Calculations on Cs2H17 (space group Pmm2) with HSE06 hybrid DFT yield a theoretical band gap E_g of 3.4 eV.

Calculations on cubic tetralithium orthosilicate (Li4SiO4) (space group P-43m, no. 215) with HSE06 hybrid DFT yield a theoretical band gap E_g of 7.4 eV.

Calculations on tetragonal AlZnBaF7 (space group I4mm, no. 107) with r²SCAN+rVV10 yield a theoretical band gap E_g of 4.8 eV.

Calculations on CsPt2Se3 (space group R-3m) with HSE06 hybrid DFT yield a theoretical band gap E_g of 1.8 eV.

With r2SCAN meta-GGA, we obtain for cubic SnMgSr (space group F-43m, no. 216) a theoretical band gap E_g of 1.0 eV.

Calculations on rhombohedral ZnPt3Zr2 (space group R-3m, no. 166) with r2SCAN meta-GGA yield a theoretical band gap E_g of 0.0 eV.

With DD-r²SCANH with spin-orbit coupling, we obtain for trigonal barium cadmium niobate (Ba3CdNb2O9) (space group P-3m1, no. 164) a theoretical band gap E_g of 5.2 eV.

With HSE06 hybrid DFT, we obtain for orthorhombic NaK2SbS3 (space group Cmc21, no. 36) a theoretical band gap E_g of 3.5 eV.

With HSE06 hybrid DFT, we obtain for orthorhombic lithium tantalate (LiTaO3) (space group Pnma, no. 62) a theoretical band gap E_g of 4.3 eV. Experiment gives LiTaO3 (R3c) a band gap of 4.7 eV.

Calculations on CsH (space group Cmme) with r2SCAN meta-GGA yield a theoretical band gap E_g of 2.7 eV. Measurements on CsH (Fm-3m) find a band gap of 4.4 eV (at zero pressure).

With HSE06 hybrid DFT, we obtain for HfO2 (space group P4/nmm) a theoretical band gap E_g of 4.6 eV. Experiment gives HfO2 (monoclinic, P21/c) a band gap of 5.7 eV.

With HSE06 hybrid DFT, we obtain for tetragonal Li5PS (space group P4/mmm, no. 123) a theoretical band gap E_g of 2.1 eV.

Calculations on Ba4Bi2O9 (space group P-3m1) with HSE06 hybrid DFT yield a theoretical band gap E_g of 1.6 eV.

With PBE0, we obtain for rhombohedral indium(III) fluoride (InF3) (space group R-3c, no. 167) a theoretical band gap E_g of 7.1 eV. As measured, InF3 (R-3c) has a band gap of 8.2 eV.

Calculations on orthorhombic Pt4Na3K5As8 (space group Pmm2, no. 25) with r²SCAN+rVV10 yield a theoretical band gap E_g of 0.2 eV.

With HSE06 hybrid DFT, we obtain for BiSbTeSe2 (space group R3m) a theoretical band gap E_g of 0.8 eV. Experimentally, BiSbTeSe2 (alloy, R-3m) has a band gap of 0.26 eV (5 K, onset of infrared transmittance).

With r2SCAN meta-GGA, we obtain for CaTeO3 (space group P21) a theoretical band gap E_g of 3.6 eV.

With r²SCAN0, we obtain for cubic AlBaLiF6 (space group F-43m, no. 216) a theoretical band gap E_g of 11.6 eV.

With GGA-PBE, we obtain for hexagonal BiBaLi (space group P63/mmc, no. 194) a theoretical band gap E_g of 0.6 eV.

With HSE06 hybrid DFT, we obtain for monoclinic YLa3Cs2Cl14 (space group P21/m, no. 11) a theoretical band gap E_g of 5.8 eV.

Calculations on rhombohedral cadmium metasilicate (CdSiO3) (space group R-3, no. 148) with r2SCAN meta-GGA yield a theoretical band gap E_g of 3.1 eV. Experiment gives CdSiO3 (P21/c) a band gap of 5.1 eV (powder, 10 K, synchrotron UV-VUV luminescence excitation edge).

Calculations on full-Heusler BiTlLi2 with HSE06 hybrid DFT yield a theoretical band gap E_g of 0.0 eV.

With HSE06 hybrid DFT, we obtain for trigonal IrTeI (space group P3m1, no. 156) a theoretical band gap E_g of 1.1 eV.

Calculations on BaLaCuGaO5 (space group Cc) with HSE06 hybrid DFT yield a theoretical band gap E_g of 2.9 eV.

Calculations on CaLa2Se4 (space group P4/mmm) with HSE06 hybrid DFT yield a theoretical band gap E_g of 0.5 eV.

Calculations on monoclinic strontia (SrO) (space group Pm, no. 6) with HSE06 hybrid DFT yield a theoretical band gap E_g of 2.2 eV. Experimentally, SrO (phase not stated) has a band gap of 5.7 eV (indirect, approximate).

With r²SCAN+rVV10, we obtain for orthorhombic FeOI (space group Pmmn, no. 59) a theoretical band gap E_g of 0.6 eV.

With HSE06 hybrid DFT, we obtain for elpasolite EuKCs2F6 a theoretical band gap E_g of 5.3 eV.

Calculations on monoclinic Pd2Gd4Rb2O9 (space group C2/m, no. 12) with r2SCAN meta-GGA yield a theoretical band gap E_g of 0.8 eV.

With r2SCAN meta-GGA, we obtain for ThCH (space group C2/m) a theoretical band gap E_g of 0.0 eV.

Calculations on triclinic InTl3RbF7 (space group P1, no. 1) with HSE06 hybrid DFT yield a theoretical band gap E_g of 5.0 eV.

Calculations on tetragonal CuNaSe (space group P4/nmm, no. 129) with HSE06 hybrid DFT yield a theoretical band gap E_g of 1.2 eV.